## Br6 Hf1 K2 (C2/m)
DD-RSH-CAM+SOC results
theoretical band gap: 6.0 eV

## As1 O6 P1 Sn1 (P312)
SOGGA results
theoretical band gap: 2.0 eV

## B1 La1 N1 Ti1 (P4/nmm)
hybrid DFT (HSE06) results
theoretical band gap: 0.0 eV

## ordered Hg$_{0.25}$Cd$_{0.75}$S$_{0.5}$Te$_{0.5}$ (P3m1)
DFT (r2SCAN) results
remark: doubtful: the gap is so narrow that the bands may be crossed or inverted
theoretical band gap: 0.1 eV

## Ca1 La2 Te3 (P$\bar{3}$m1)
HSE03 results
theoretical band gap: 0.0 eV

## FeB-type TiSi (Pnma), +2.25% shear strain between [100] and [010]
DFT (LDA) results
theoretical band gap: 0.0 eV
experiment: unstrained TiSi (Pnma): band gap = 0 eV (metallic, no gap)

## SiGe3Te4I4 (P1)
HSE06+D3(BJ) results
theoretical band gap: 0.9 eV

## Al1 H6 Na1 Rb2 (Fm$\bar{3}$m)
r2SCANh results
theoretical band gap: 3.5 eV

## Na2BrCl (Cmmm)
DD-r2SCANH results
theoretical band gap: 8.1 eV

## Sr2SnO4 (Cmce), -3% biaxial strain in the (100) plane
hybrid DFT (HSE06) results
theoretical band gap: 5.0 eV
experiment: unstrained Sr2SnO4 (Cmce): optical gap = 4.6 eV (roughly, at an unstated temperature, by optical absorption)

## ordered MgTe$_{0.75}$Se$_{0.25}$ (Pmm2)
hybrid DFT (HSE06) results
theoretical band gap: 2.9 eV

## HfTe2 (R-3m)
optB86b-vdW results
theoretical band gap: 0.0 eV

## K2CuAuO4 (Amm2), on the lattice of Rb2CuAuO4
DFT (r2SCAN) results
theoretical band gap: 0.9 eV

## O5 Sc2 Sr2 (C2/m)
DFT (LDA) results
theoretical band gap: 3.5 eV

## ordered Sn$_{0.8}$Ge$_{0.1}$Si$_{0.1}$ (I$\bar{4}$)
hybrid DFT (HSE06) results
theoretical band gap: 0.0 eV

## ordered Mg$_{0.5}$Cd$_{0.5}$Se$_{0.25}$Te$_{0.75}$ (Amm2)
hybrid DFT (HSE06) results
theoretical band gap: 2.0 eV

## Mg3Zn2S3Se2 (R3m), -0.75% uniaxial strain along [1-100]
AM05+U results
theoretical band gap: 2.2 eV

## ordered Cs$_{0.75}$K$_{0.25}$Au (Pm$\bar{3}$m), on the lattice of Cs3RbAu4
DFT (PBEsol) results
theoretical band gap: 1.4 eV

## ordered Ga$_{0.5}$Al$_{0.5}$N (R3m)
DFT (PBEsol) results
theoretical band gap: 2.7 eV

## Fe3 Ni2 (I4/mmm)
SOGGA results
theoretical band gap: 0.0 eV

## AlGeO3 (P-31m), at 5 GPa
DFT (r2SCAN) results
theoretical band gap: 4.4 eV

## Ag1 Zn4 (C2/m)
hybrid DFT (HSE06) results
theoretical band gap: 0.0 eV

## C1 N1 Si2 Zr4 (P$\bar{3}$m1), on the lattice of Ti4Si2CN
DFT (PBEsol) results
theoretical band gap: 0.0 eV

## F6 Fe1 Ta1 (Fm$\bar{3}$m), -1% uniaxial strain along [001]
r2SCAN+rVV10 results
theoretical band gap: 0.0 eV

## C2 Hf4 Sn1 Zn1 (P$\bar{6}$m2)
HSEsol results
theoretical band gap: 0.0 eV

## AlPd2 (I4/mmm), on the lattice of AlAu2
HISS results
theoretical band gap: 0.0 eV

## Al1 B1 N2 (Pmn2$_{1}$), -1.5% biaxial strain in the (001) plane
hybrid DFT (HSE06) results
theoretical band gap: 5.8 eV

## Sr2SbI (R-3m)
M11 results
theoretical band gap: 5.8 eV

## C1 Ge7 (Amm2), +0.8% biaxial strain in the (001) plane
DFT (PBEsol) results
theoretical band gap: 0.0 eV

## Al1 B1 Ga3 P5 (R3m), -2.25% uniaxial strain along [11-20]
AM05 results
theoretical band gap: 0.7 eV

## C3 Mg1 N6 Zn2 (C2/m)
DFT (LDA) results
theoretical band gap: 2.3 eV

## ordered BeZn$_{1.5}$Cd$_{0.5}$SeTe$_{2}$ (C2), +1% uniaxial strain along [100]
DFT (PBEsol) results
theoretical band gap: 1.3 eV